Relaxed structures from a DFT study of Cd on Ta's site in Ta3N5 (Cmcm)

They can include metastable forms and reference structures, such as a clean host or a free molecule. Learned potentials proposed many of the starting structures, and made any amorphous part.

A periodic cell (CdN50Ta29, charge -1), relaxed in DD-RSH-CAM with forces of up to 0.26 eV/Å left:
80
Lattice="0 -10.2616 0 0 0 10.2984 -9.6807 -5.1308 0" pbc="T T T"
Ta -7.696 -11.646 0.605
Ta -3.84 -11.62 0.638
Ta -9.673 -6.52 0.613
Ta -5.827 -6.491 0.633
Ta -1.972 -6.514 0.607
N 0 -7.229 0.707
N -5.789 -12.221 0.76
N -7.743 -7.12 0.786
N -3.888 -7.092 0.761
N -1.933 -1.994 0.781
N -7.761 -9.807 1.224
N -3.885 -9.766 1.228
N -1.927 -4.676 1.223
N -5.8 -4.635 1.225
N 0.001 -10.038 1.808
N -7.718 -12.645 2.569
Ta -7.76 -8.287 2.576
Ta -3.905 -8.23 2.579
Ta -0.012 -8.135 2.591
N -5.81 -7.558 2.561
N -1.961 -7.516 2.571
Ta -1.936 -3.153 2.574
Ta -5.795 -3.097 2.582
N 0 -2.605 2.567
N -3.869 -2.419 2.561
N -9.675 -15.155 3.253
N -3.87 -9.76 3.935
N -1.984 -4.657 3.947
N -5.801 -4.628 3.933
N -7.687 -9.789 3.95
N 0.001 -7.058 4.329
N -5.773 -12.215 4.36
N -7.743 -7.111 4.354
N -3.906 -7.08 4.358
N -1.933 -1.984 4.358
Ta -3.844 -11.613 4.538
Ta -9.674 -6.51 4.512
Ta -5.828 -6.479 4.542
Ta -7.725 -11.66 4.554
Ta -1.952 -6.526 4.555
Ta -7.739 -8.894 5.746
Ta -1.936 -3.758 5.74
Cd -9.679 -13.997 5.844
Ta -3.898 -8.857 5.757
Ta -5.777 -3.724 5.76
N -7.599 -13.29 5.948
N -9.677 -8.34 5.909
N -5.824 -8.239 5.93
N -3.848 -3.108 5.93
N -2.079 -8.156 5.951
N -9.676 -5.77 6.269
N -7.713 -10.708 6.392
N -3.845 -10.716 6.368
N -5.832 -5.586 6.367
N -1.963 -5.576 6.39
Ta -7.639 -12.24 7.699
Ta -3.822 -12.233 7.731
N -7.765 -7.816 7.743
Ta -9.672 -7.118 7.68
Ta -5.841 -7.106 7.732
Ta -2.026 -7.109 7.699
N -1.909 -2.678 7.743
N -5.74 -12.911 7.772
N -3.936 -7.786 7.781
N 0.001 -7.674 7.862
N -7.687 -10.725 9.093
N -3.857 -10.722 9.09
N -5.808 -5.592 9.089
N -1.989 -5.595 9.094
N -9.679 -5.529 9.21
N -7.696 -13.413 9.531
Ta -0.006 -8.697 9.485
N -1.981 -8.283 9.528
N -9.679 -8.256 9.571
N -5.838 -8.26 9.553
N -3.843 -3.128 9.554
Ta -7.757 -8.884 9.694
Ta -3.911 -8.876 9.685
Ta -1.934 -3.751 9.691
Ta -5.778 -3.746 9.685

A periodic cell (CdN50Ta29, charge -3), relaxed in DD-RSH-CAM with forces of up to 0.12 eV/Å left:
80
Lattice="0 -10.2616 0 0 0 10.2984 -9.6807 -5.1308 0" pbc="T T T"
Ta -7.745 -11.643 0.62
Ta -3.863 -11.637 0.627
Ta -9.677 -6.494 0.588
Ta -5.81 -6.507 0.629
Ta -1.926 -6.512 0.622
N -0.002 -7.089 0.739
N -5.803 -12.239 0.764
N -7.751 -7.1 0.765
N -3.88 -7.108 0.763
N -1.934 -1.97 0.766
N -0.001 -9.774 1.142
N -7.753 -9.797 1.232
N -3.903 -9.785 1.224
N -5.79 -4.654 1.222
N -1.94 -4.665 1.232
N -0.006 -2.508 2.545
N -7.728 -12.716 2.559
Ta -7.77 -8.269 2.58
Ta -0.016 -8.268 2.598
Ta -3.903 -8.247 2.569
N -5.826 -7.561 2.554
N -1.962 -7.592 2.561
Ta -5.811 -3.115 2.576
Ta -1.943 -3.137 2.581
N -3.864 -2.424 2.556
N -0.001 -9.852 3.715
N -7.681 -9.781 3.933
N -3.879 -9.772 3.933
N -1.999 -4.651 3.931
N -5.797 -4.64 3.932
N -0.002 -6.948 4.244
N -5.779 -12.229 4.346
N -3.906 -7.092 4.343
N -7.749 -7.105 4.36
N -1.935 -1.98 4.366
Ta -7.758 -11.666 4.545
Ta -3.855 -11.624 4.543
Ta -5.824 -6.49 4.546
Ta -1.927 -6.535 4.549
Ta -9.678 -6.438 4.476
Ta -7.747 -8.905 5.744
Ta -1.926 -3.776 5.74
Ta -3.877 -8.858 5.759
Ta -5.798 -3.726 5.764
N -7.625 -13.292 5.926
Cd 0 -8.959 5.914
N -9.676 -8.485 5.945
N -5.805 -8.242 5.916
N -2.052 -8.159 5.933
N -3.863 -3.112 5.918
N -9.666 -5.89 6.338
N -7.688 -10.725 6.379
N -3.846 -10.726 6.372
N -5.831 -5.595 6.371
N -1.981 -5.595 6.379
Ta -7.721 -12.257 7.714
Ta -3.846 -12.266 7.725
N -7.723 -7.874 7.747
Ta -9.668 -7.208 7.683
Ta -5.807 -7.137 7.729
Ta -1.928 -7.126 7.718
N -1.943 -2.735 7.746
N -5.76 -12.96 7.763
N -3.911 -7.831 7.772
N -9.674 -12.748 7.894
N -9.676 -5.626 9.046
N -7.676 -10.736 9.094
N -3.863 -10.735 9.081
N -5.804 -5.605 9.081
N -1.993 -5.605 9.096
N -7.718 -13.427 9.539
N -1.954 -8.3 9.537
Ta -0.003 -8.887 9.639
N -9.679 -8.33 9.586
N -5.818 -8.269 9.562
N -3.858 -3.136 9.561
Ta -7.752 -8.893 9.688
Ta -3.887 -8.883 9.676
Ta -5.8 -3.754 9.679
Ta -1.937 -3.763 9.687

A periodic cell (CdN50Ta29, charge -2, net moment 1 μB), relaxed in DD-RSH-CAM with forces of up to 0.14 eV/Å left:
80
Lattice="0 -10.2616 0 0 0 10.2984 -9.6807 -5.1308 0" pbc="T T T"
Ta -7.719 -11.637 0.609
Ta -3.853 -11.631 0.625
Ta -9.675 -6.496 0.606
Ta -5.817 -6.5 0.625
Ta -1.951 -6.505 0.611
N -0.001 -7.088 0.737
N -5.792 -12.237 0.758
N -7.753 -7.101 0.768
N -3.889 -7.106 0.758
N -1.928 -1.972 0.768
N -7.745 -9.794 1.221
N -3.893 -9.781 1.224
N -0.002 -9.775 1.205
N -1.945 -4.662 1.22
N -5.796 -4.649 1.223
Ta -0.013 -8.184 2.546
N -1.964 -7.56 2.55
N -0.002 -2.511 2.542
N -7.72 -12.687 2.55
Ta -7.76 -8.275 2.574
Ta -3.901 -8.246 2.566
N -5.822 -7.57 2.554
Ta -5.805 -3.114 2.571
Ta -1.944 -3.142 2.574
N -3.862 -2.434 2.556
N -9.675 -15.004 3.651
N -7.711 -9.794 3.936
N -3.872 -9.774 3.932
N -1.964 -4.663 3.933
N -5.801 -4.642 3.932
N -5.778 -12.226 4.349
N -3.903 -7.091 4.345
N -0.001 -7.05 4.273
N -7.747 -7.121 4.359
N -1.934 -1.992 4.362
Ta -3.849 -11.624 4.542
Ta -9.677 -6.496 4.51
Ta -5.826 -6.492 4.545
Ta -7.737 -11.674 4.553
Ta -1.943 -6.542 4.555
Ta -7.745 -8.913 5.745
Ta -1.926 -3.78 5.742
Ta -3.884 -8.868 5.76
Ta -5.79 -3.735 5.764
N -7.612 -13.3 5.937
Cd 0 -8.92 5.877
N -9.675 -8.43 5.935
N -5.812 -8.25 5.919
N -2.066 -8.166 5.941
N -3.857 -3.12 5.92
N -9.677 -5.85 6.295
N -7.712 -10.733 6.38
N -3.851 -10.733 6.369
N -5.826 -5.601 6.368
N -1.96 -5.6 6.378
Ta -7.716 -12.27 7.716
Ta -3.846 -12.266 7.725
N -7.737 -7.859 7.745
Ta -9.671 -7.186 7.716
Ta -5.812 -7.136 7.728
Ta -1.938 -7.139 7.72
N -1.933 -2.722 7.744
N -5.76 -12.956 7.769
N -3.914 -7.827 7.776
N -9.677 -12.801 7.895
N -7.686 -10.733 9.085
N -3.859 -10.737 9.082
N -9.674 -5.612 9.057
N -5.809 -5.607 9.081
N -1.985 -5.602 9.086
N -7.72 -13.422 9.547
N -1.955 -8.294 9.546
Ta -0.004 -8.871 9.646
N -9.679 -8.297 9.562
N -5.822 -8.271 9.56
N -3.856 -3.14 9.559
Ta -7.744 -8.891 9.679
Ta -3.89 -8.885 9.675
Ta -5.798 -3.755 9.677
Ta -1.945 -3.759 9.678

A periodic cell (CdN50Ta29, charge +2, atomic moments summing to 0.6 μB), relaxed in r2SCAN with forces of up to 0.45 eV/Å left:
80
Lattice="0 -10.2616 0 0 0 10.2984 -9.6807 -5.1308 0" pbc="T T T"
Ta -3.926 -11.608 0.599
Ta -5.805 -6.502 0.601
Ta -1.939 -6.481 0.604
Ta -0.067 -1.33 0.576
Ta -7.747 -11.636 0.682
N -7.793 -7.082 0.718
N -3.878 -7.095 0.746
N -0.018 -7.085 0.744
N -1.992 -1.952 0.747
N -5.83 -12.238 0.785
N -7.728 -9.761 1.241
N -3.84 -9.783 1.214
N -0.006 -9.765 1.155
N -5.823 -4.652 1.218
N -1.972 -4.622 1.208
N -7.76 -12.684 2.544
Ta -7.71 -8.205 2.523
Ta -3.875 -8.24 2.547
N -5.817 -7.553 2.525
N -0.035 -2.393 2.513
Ta -0.043 -8.284 2.585
N -1.937 -7.577 2.554
Ta -5.878 -3.17 2.621
Ta -2.055 -3.12 2.555
N -3.945 -2.461 2.603
N -9.652 -14.986 3.846
N -3.985 -9.785 3.899
N -7.728 -9.696 3.885
N -1.977 -4.595 3.93
N -5.966 -4.668 3.963
Ta -0.029 -1.443 4.237
N -9.675 -12.111 4.28
N -3.881 -7.094 4.3
Ta -7.79 -11.491 4.375
N -7.747 -7.129 4.382
N -1.994 -1.893 4.374
N -5.921 -12.323 4.503
Ta -3.943 -11.61 4.507
Ta -5.783 -6.52 4.518
Ta -1.932 -6.482 4.536
Ta -3.908 -8.879 5.743
Cd -0.062 -8.786 5.749
Ta -1.884 -3.71 5.748
Ta -7.764 -8.839 5.801
Ta -5.659 -3.795 5.844
N -5.843 -8.285 5.898
N -9.675 -8.051 5.903
N -2.103 -8.137 5.911
N -3.844 -3.228 5.91
N -7.825 -10.808 6.272
N -3.886 -10.751 6.342
N -5.469 -5.685 6.347
N -1.81 -5.539 6.371
N -7.763 -4.722 6.589
N -8.574 -5.564 6.742
N -5.929 -12.929 7.571
Ta -3.898 -12.23 7.723
N -7.719 -7.954 7.748
Ta -5.757 -7.165 7.724
Ta -1.935 -7.103 7.684
N -1.965 -2.597 7.714
N -9.64 -12.809 7.764
Ta -7.783 -12.066 7.843
N -3.898 -7.859 7.761
Ta -9.667 -7.181 7.844
N -0.102 -0.441 8.989
N -7.742 -10.689 9.122
N -3.949 -10.732 9.061
N -5.893 -5.611 9.051
N -2.031 -5.579 9.065
N -1.938 -8.252 9.504
N -3.944 -3.158 9.478
N -0.035 -3.157 9.502
N -7.747 -13.381 9.564
N -5.804 -8.284 9.576
Ta -3.868 -8.868 9.671
Ta -7.724 -8.817 9.718
Ta -0.021 -8.817 9.65
Ta -5.87 -3.773 9.7
Ta -2.027 -3.744 9.662
